DFT results

[HISS] PdNbSi(110) surface in Pnma, 9.7 Å film: theoretical bandgap energy = 0.00 eV
[PBEsol] ZnAg₂SiO₄(100) surface in I4̄, 12.4 Å film: theoretical bandgap energy = 0.51 eV
[HSE06] SnCsSbBr₆(112̄0) surface in P312, 3.7 Å film: theoretical bandgap energy = 2.97 eV
[HISS] Ti₄PbCaBa₂O₁₂ in Fmm2: theoretical bandgap energy = 4.15 eV
[r2SCAN+rVV10] AgZnSr₈ in Cmmm: theoretical bandgap energy = 0.00 eV
[HSE06] ZrKF₅ in Immm: theoretical bandgap energy = 8.38 eV
[DD-RSH-CAM] wurtzite BeO in P6₃mc: theoretical bandgap energy = 11.69 eV; vs expt.: band gap = 10.6 eV (wurtzite)
[HISS] Sc₃Te₂Se₂(110) surface in C2/m, 11.1 Å film: theoretical bandgap energy = 0.00 eV
[WC] SiGeC₂ in Pmn2₁: theoretical bandgap energy = 1.88 eV
[rVV10] TiZrI₄ in Cm, 2D sheet, 1 layer: theoretical bandgap energy = 0.31 eV
[HISS] Mo₄Nb(100) surface in I4/m, 3.5 Å film: theoretical bandgap energy = 0.00 eV
[r2SCAN+rVV10] FeRaLiF₆(112̄0) surface in P312, 5.3 Å film: theoretical bandgap energy = 2.76 eV
[HSE12s] InPdZr₆(100) surface in I4/mmm, 8.8 Å film: theoretical bandgap energy = 0.00 eV
[HSE12s+SOC] Au₅Pd₄, film, in (100) orientation,, about 8 Å thick ({110} on the underlying cubic axes), with Cu for the outermost Au: theoretical bandgap energy = 0.00 eV
[SCAN+rVV10] CaRhSn2, (001) film, about 15 Å thick, with In for the outermost Sn: theoretical bandgap energy = 0.00 eV
[HSE06] Sc3Sb2Te, (010) film, about 12 Å thick ({110} on the underlying cubic axes), with Nb for the outermost Sb: theoretical bandgap energy = 0.00 eV